Computed values

Sn2GeS5Se (space group P3m1) was studied in rVV10, where its elastic tensor component C<sub>44</sub> equals 9.48 GPa and its ν<sub>H</sub> equals 0.283.
Within optB86b-vdW, CdZnSSe (space group Pmm2) (+2.4% biaxial strain in the (001) plane) is found to have an average volume per atom of 24.5 Å^3/atom.
tetragonal SrWS<sub>4</sub> (space group No. 88) was studied in vdW-DF2, where its m<sub>e</sub>* equals 0.86 m_0.
Within MACE-MPA-0 (machine-learned potential), rhombohedral Lu<sub>2</sub>NO (space group No. 166) is found to have a Hill-averaged shear modulus G<sub>H</sub> of 116.9 GPa, a VRH-averaged elastic modulus E of 285.6 GPa, an elastic tensor component C<sub>11</sub> of 301.2 GPa, an elastic tensor component C<sub>12</sub> of 84.35 GPa, an elastic tensor component C<sub>13</sub> of 104.8 GPa and an elastic tensor component C<sub>33</sub> of 354.8 GPa.
monoclinic BeCd<sub>4</sub>Se<sub>2</sub>Te<sub>3</sub> (space group No. 8) was studied in r²SCAN+rVV10, where its ΔE<sub>f</sub> equals -0.58 eV/atom.
HfAuIn (space group F-43m) was studied in DFT-PBEsol, where its ν<sub>H</sub> equals 0.300, its isotropic aggregate V<sub>P</sub> equals 4.044 km s⁻¹, its speed of sound (shear waves, polycrystal) equals 2.163 km s⁻¹ and its Debye temperature Θ<sub>D</sub> from the average sound velocity equals 257.5 K.
B19 NbPt (sheared by +1.8% between the [010] and [001] axes) was studied in DFT-r2SCAN, where its lowest zone-centre optic mode frequency (negative when imaginary) equals 83.93 cm⁻¹.
Within r²SCAN+SOC, tetragonal Zr<sub>2</sub>VSi<sub>2</sub> (space group No. 127) (fixed Nb<sub>2</sub>VSi<sub>2</sub> cell) is found to have a mean density of states in a window of roughly ±0.2 eV centred on E<sub>F</sub> of 0.465 states/eV per atom.
Within LAK, zircon-type scandium arsenate (remark: doubtful: it includes the strain energy of another functional's geometry) is found to have a ΔE<sub>f</sub> of -2.56 eV/atom.
Within GFN1-xTB (tight binding), tetragonal platinum(II) sulfide (space group No. 84) (remark: without LO-TO splitting) is found to have a highest optical phonon frequency at Γ of 371 cm⁻¹.
anti-ThCr2Si2-type Er<sub>2</sub>BiO<sub>2</sub> (space group No. 139) was studied in DFT-PBEsol, where its calculated density equals 9.604 g/cm3, its average nearest-neighbor distance equals 2.467 Å, its lattice parameter along the a axis equals 3.784 Å, its lattice constant c equals 13.90 Å and its mean bond length between the Er site and its 4 nearest neighbours equals 2.191 Å. In the lab, Er2BiO2 (I4/mmm) shows a = 3.845 Å (powder).
NbAu (space group P21/m) was studied in DFT-PBEsol (remark: without LO-TO splitting), where its highest optical phonon frequency at Γ equals 237 cm⁻¹.
Within DFT-r2SCAN, cubic cesium lithium sulfate (space group No. 216) is found to have a calculated direct gap E<sub>g</sub>,dir of 6.013 eV.
monoclinic antimony sulfobromide (space group No. 12) (P = 8 GPa) was studied in PBEsol+D3(BJ), where its average volume per atom equals 21.0 Å^3/atom. Experiment gives SbSBr (Pnma) at ambient pressure a volume of 26.01 Å³/atom (diffraction).
rhombohedral Cs<sub>2</sub>SnHgBr<sub>6</sub> (space group No. 148) ((0001)-plane biaxial strain: +2.4%) was studied in GW (G0W0@HSE06), where its calculated E<sub>gap</sub> equals 1.42 eV.
beta-dichromium nitride (space group No. 162) was studied in PET-OMat-S (machine-learned potential), where its average volume per atom equals 9.6 Å^3/atom. Experimentally, it has a volume of 9.97 Å³/atom (diffraction).
Within DFT-PBEsol, AlNb2Mo3 (space group P2/m) is found to have an average volume per atom of 15.9 Å^3/atom.
tetragonal Zn<sub>2</sub>SnS<sub>4</sub> (space group No. 121) was studied in GW (G0W0@HSE06), where its calculated E<sub>gap</sub> equals 3.47 eV.
Within PET-MAD-S 1.6 (machine-learned potential), monoclinic GePbSi<sub>2</sub>C<sub>3</sub>Sn (space group No. 8) (remark: without LO-TO splitting) is found to have a highest optical phonon frequency at Γ of 736 cm⁻¹.
tetragonal HfTaNb<sub>2</sub>Ge<sub>2</sub> (space group No. 107) was studied in DFT-HSE06, where its elastic tensor component C<sub>33</sub> equals 356.6 GPa, its elastic tensor component C<sub>44</sub> equals 54.06 GPa and its ν<sub>H</sub> equals 0.336.
rhombohedral cadmium hafnate (space group No. 148) was studied in DFT-PBEsol, where its low-frequency dielectric constant equals 16.4.
Within DFT-r2SCAN, orthorhombic TaZr<sub>3</sub>C<sub>2</sub>N<sub>2</sub> (space group No. 65) is found to have a room-temperature resistivity of 19.3 μΩ-cm.
Within MACE-MPA-0 (machine-learned potential), orthorhombic ZrPtZn<sub>2</sub> (space group No. 63) (remark: doubtful: it relaxed to a cell whose proportions differ from the given one's by over 8%; without LO-TO splitting) is found to have a highest optical phonon frequency at Γ of 209 cm⁻¹.
tetragonal Co<sub>2</sub>RuSi<sub>2</sub> (space group No. 139) ((001)-plane biaxial strain: +2%) was studied in PET-OMat-S (machine-learned potential), where its lowest zone-centre optic mode frequency (negative when imaginary) equals -66.01 cm⁻¹.
Within AFQMC, orthorhombic KNa<sub>2</sub>H<sub>3</sub> (space group No. 71) is found to have a cohesive energy of 1.966 eV/atom.
orthorhombic TaW<sub>3</sub>Mo<sub>2</sub> (space group No. 35) was studied in DFT-PBEsol, where its isotropic aggregate V<sub>P</sub> equals 5.351 km s⁻¹, its speed of sound (shear waves, polycrystal) equals 2.834 km s⁻¹ and its Debye temperature Θ<sub>D</sub> from the average sound velocity equals 375.6 K.
Within DFT-PBEsol, cubic ordered LiAlSi<sub>0.75</sub>Ge<sub>0.25</sub> (space group No. 215) is found to have a speed of sound (shear waves, polycrystal) of 4.747 km s⁻¹ and a Debye temperature Θ<sub>D</sub> from the average sound velocity of 602.7 K.
Within DFT-HSE06, trigonal RbLiCdO<sub>2</sub> (space group No. 156) is found to have a calculated direct gap E<sub>g</sub>,dir of 2.510 eV.
I2Br (space group C2) (+3% uniaxial strain along [010]) was studied in MACE-MPA-0+D3(BJ) (machine-learned potential), where its average volume per atom equals 41.3 Å^3/atom.
orthorhombic MgCd<sub>2</sub>Zn<sub>3</sub>Se<sub>6</sub> (space group No. 25) was studied in DFT-PBEsol, where its lowest zone-centre optic mode frequency (negative when imaginary) equals 33.11 cm⁻¹.
Within PET-MAD-S 1.6 (machine-learned potential), rhombohedral mercury(II) hexafluorosilicate (space group No. 148) (fixed HgGeF<sub>6</sub> cell) (remark: without LO-TO splitting) is found to have a highest optical phonon frequency at Γ of 674 cm⁻¹.
BeHg3TeS3 (space group R3m) was studied in DFT-r2SCAN, where its ΔE<sub>f</sub> equals -0.37 eV/atom.